{"compound": "Hf3S3TeSe2", "system": "2D sheet", "method": "DFT (PBE)", "mean NN distance [Å]": 2.622, "separation of the outermost nuclei along the surface normal [Å]": 3.276, "lattice constant a [Å]": 6.484, "average nearest-neighbor distance around Te (CN = 3) [Å]": 2.908, "average nearest-neighbor distance around Se (CN = 3) [Å]": 2.690}
{"compound": "SnO2 (0001) surface", "space_group": "P3221", "system": "8.5 Å film", "measured": "SnO2 (rutile, P42/mnm): ionisation energy 8.5 eV", "method": "r2SCAN meta-GGA", "valence band maximum below the vacuum level [eV]": 7.90}
{"compound": "beta-GaN (110) surface", "system": "4.8 Å film", "method": "DFT (PBEsol)", "mean NN distance [Å]": 1.874, "film thickness (nucleus to nucleus) [Å]": 3.280, "closest atom–atom distance [Å]": 1.845}
{"compound": "tetragonal SiS2", "space_group": "I-42d", "system": "neutral S vacancy, 30-atom cell", "method": "HSE06@PBE", "calculated largest energy gap near the Fermi level [eV]": 3.859, "calculated occupied-unoccupied gap [eV]": 3.859}
{"compound": "C40 CrSi2 (0001) surface", "system": "8.4 Å film", "measured": "CrSi2 (P6222): work function 3.78 eV", "method": "r2SCAN meta-GGA", "remark": "doubtful", "WF [eV]": 4.18}
{"compound": "monoclinic LaTaO4", "system": "neutral tantalum vacancy (VTa), 24-atom cell", "method": "DFT (PBE)", "average outward breathing displacement of the defect's nearest neighbours [Å]": -0.175, "largest displacement magnitude among host-lattice atoms [Å]": 1.371}
{"compound": "Zr3WCo2Si3", "space_group": "Amm2", "method": "DFT (PBEsol)", "volume [Å³/atom]": 15.2}
{"compound": "graphite (C)", "space_group": "P63/mmc", "system": "neutral vacancy (VC) (site 2 of 2), 48-atom cell", "method": "r2SCAN+rVV10", "remark": "doubtful", "net spin magnetic moment per cell [μB]": 2}
{"compound": "w-BN (11-20) surface", "space_group": "P63mc", "system": "6.4 Å film", "measured": "BN (cubic, F-43m): electron affinity -0.3 eV", "method": "HSE06@PBE", "E_vac − E_CBM [eV]": 2.30}
{"compound": "TiMoCo6", "space_group": "P-6m2", "system": "neutral Co vacancy (site 1 of 2), 24-atom cell, from the pure elements", "method": "DFT (PBE)", "energy of formation [eV]": 1.89}
{"compound": "L11 NiCu", "space_group": "R-3m", "system": "(11-20) surface, 7.4 Å film", "method": "optB88-vdW", "surface formation energy [J/m²]": 2.54}
{"compound": "TiGe2O6", "space_group": "C2", "method": "PBE+U", "remark": "doubtful", "harmonic average of the effective mass of holes over crystal directions [m₀]": 4.726}